Task: estimate the N12 result for a tin substitutional on magnesium (Sn_{Mg}) in SrMgAu2Ga2 (P-3m1, No. 164) (1 in every 9 substituted) (remark: doubtful: it includes the strain energy of another functional's geometry).
Answer: ΔE_sub 0.7 eV

Task: estimate the r2SCAN result for Cu4Cd2Si2Te7Se (P1, No. 1).
Answer: ρ 5.662 g/cm^3, ⟨d_NN⟩ 2.530 Å, a 7.390 Å, lattice parameter b 7.407 Å, c 8.517 Å and Te–neighbour distance averaged over the 4 closest atoms 2.643 Å

Task: estimate the DD-r2SCANH result for LaY2Sc3O9 (Cm, No. 8).
Answer: theoretical E_g 5.6 eV

Q: What does PBEsol+DMFT give for MnFe2Al (I4/mmm, No. 139)?
A: The max. long-lived d moment (PM state) is 2.454 Bohr magnetons and the maximum short-time (τ = 0) d-shell moment is 2.911 Bohr magnetons.

Q: What does r2SCAN+D3(BJ) give for ordered Ga2S1.5Te1.5 (Cm, No. 8)?
A: The formation energy from the elements is -0.5 eV per atom.

Q: What does rMS-RPBEl give for CrIr (Pmma, No. 51)?
A: The density of states N(E) averaged over approximately E_F ± 0.2 eV is 0.823 states/eV per atom.

Task: estimate the r2SCAN+D3(BJ) result for CaY2O2 (I4/mmm).
Answer: density of states N(E) averaged over approximately E_F ± 0.2 eV 0.525 states/eV per atom

Task: estimate the r2SCAN result for the (100) face of Ce2Pd2Pb (P4/mbm, No. 127) (11.7 Å thin film).
Answer: workfunction 2.8 eV

Task: estimate the r2SCAN result for Sr4In2Ga (R-3m).
Answer: formation energy from the elements -0.4 eV per atom

Q: What does N12 give for the (11-20) face of NiPtBi2 (P-3m1, No. 164) (4.3 Å thin film)?
A: The theoretical E_g is 0.0 eV.

Q: What does r2SCAN+D3(BJ) give for a nanosheet of CdSnSeTe (R3m, No. 160) (layer count 1)?
A: The theoretical E_g is 0.3 eV.

Task: estimate the r2SCAN+D3(BJ) result for a neutral As vacancy (site 3 of 5) in Ga8P3As5 (R3m) (48-atom cell) (remark: doubtful: the moment doesn't fit the electron count, so bands are partly filled on this k-mesh).
Answer: total magnetization of the cell 0.625 Bohr magnetons and largest local spin magnetic moment μ_spin 0.062 Bohr magnetons

Task: estimate the LDA result for a germanium substitutional on gallium (Ge_{Ga}) (site 2 of 2) in manganese selenogallate (MnGa2Se4) (I-4, No. 82) (with 10% germanium).
Answer: total magnetization of the cell 24 Bohr magnetons and largest local spin magnetic moment μ_spin 4.641 Bohr magnetons

Task: estimate the r2SCAN result for the (0001) face of La2Pd6P (R-3m, No. 166) (11.3 Å thin film).
Answer: ⟨d_NN⟩ 2.508 Å, slab thickness between the outermost nuclei 8.771 Å and shortest interatomic distance 2.380 Å

Task: estimate the r2SCAN result for ScZn2 (P6_3/mmc, No. 194).
Answer: a 5.218 Å, c 8.409 Å, ρ 5.887 g/cm^3, ⟨d_NN⟩ 2.708 Å and shortest interatomic distance 2.544 Å
Measurements on ScZn2 (P63/mmc) find a = 5.251, c = 8.477 Å (single crystal, single-crystal diffraction).

Task: estimate the B1WC result for an iridium substitutional on ruthenium (Ir_{Ru}) in Ca2LaRuO6 (R-3, No. 148) (1 in every 4 substituted) (remark: doubtful).
Answer: theoretical largest gap near E_F 0.664 eV

Q: What does HISS give for the (010) face of SrYCuS3 (P2_1/m, No. 11) (3.9 Å thin film)?
A: The IP is 5.9 eV.

Q: What does HSE06 give for a thin (100)-oriented layer of Hf2In5 (thickness ≈ 10 Å)?
A: The workfunction is 3.8 eV.

Q: What does HSEsol give for the (100) face of Co3Ni8 (C2/m, No. 12) (11.3 Å thin film) (remark: doubtful: it includes the strain energy of another functional's geometry)?
A: The surface energy is 2.2 J/m^2.

Q: What does PBEsol give for a thin (001)-oriented layer of Pd2Ni (roughly 12 Å in thickness, a {110} face of the cubic parent, outermost palladium substituted with rhodium)?
A: The ⟨d_NN⟩ is 2.564 Å, the height difference Δz between the highest and lowest atoms is 10.58 Å and the distance from a substituent to the closest unsubstituted atom of the slab is 2.534 Å.

Q: What does PBEsol give for a scandium substitutional on titanium (Sc_{Ti}) in TiRhCu2 (I4/mmm, No. 139) (1 in every 9 substituted)?
A: The ΔE_sub is -0.4 eV.

Task: estimate the r2SCAN result for a vanadium substitutional on manganese in ordered Zr0.5Ti1.5Mn (P4/mmm, No. 123) (1 in every 8 substituted).
Answer: a 3.052 Å, c 10.27 Å, mean distance between the dopant and its 8 nearest neighbours 2.672 Å and change in average atomic volume 3.112 %

Task: estimate the r2SCAN result for a neutral aluminum-on-indium antisite (Al_{In}) in La6In2Al (P31m, No. 157) (relative to the pure elements, supercell of 27 atoms).
Answer: defect formation energy 0.6 eV

Q: What does HSE06 give for YSc3Rh4Te4 (P-43m, No. 215)?
A: The ρ is 7.566 g/cm^3, the ⟨d_NN⟩ is 2.715 Å, the a is 6.312 Å, the Sc–neighbour distance averaged over the 4 closest atoms is 2.715 Å and the Y–neighbour distance averaged over the 4 closest atoms is 2.789 Å.